Experimentally, FeTe (P4/nmm) has a work function of 4.43 eV (film, 10 layers, (001) face, UPS). DFT-PBEsol gives the (11-20) surface of hexagonal FeTe (space group P63/mmc) (8.0 Å film) an E_vac − E_F of 4.6 eV.